| crystal | symmetry | case | expt. | method | volume [Å³ per atom] |
|---|---|---|---|---|---|
| ordered Zr$_{0.5}$Ti$_{0.5}$SeS | Pm, #6 | 1 + 1 superlattice | - | rev-vdW-DF2 | 22.0 |
| intermetallic CaAu$_{2}$Sn$_{2}$ | C2/m, #12 | - | - | PET-MAD-S 1.6 (machine-learned potential) | 24.5 |
| C15 NbCo2 | Fd-3m | - | volume = 12.95 Å³/atom (diffraction) | MACE-MPA-0 (machine-learned potential) | 12.8 |
| Al$_{4}$N$_{2}$PAs | Amm2, #38 | - | - | r²SCAN | 15.2 |
| A15 V$_{3}$Au | - | - | V3Au (Pm-3m): volume = 15.57 Å³/atom (diffraction) | GGA-PBEsol | 13.9 |
| ordered Al$_{0.25}$In$_{0.25}$Ga$_{0.5}$As | Pm, #6 | 1 + 1 superlattice | - | CHGNet 0.3.0 (machine-learned potential) | 25.2 |
| intermetallic PtAuAg$_{2}$ | R-3m, #166 | 1 + 1 superlattice | - | r²SCAN | 16.7 |
| Y2N | P63mc | - | - | GGA-PBEsol | 20.3 |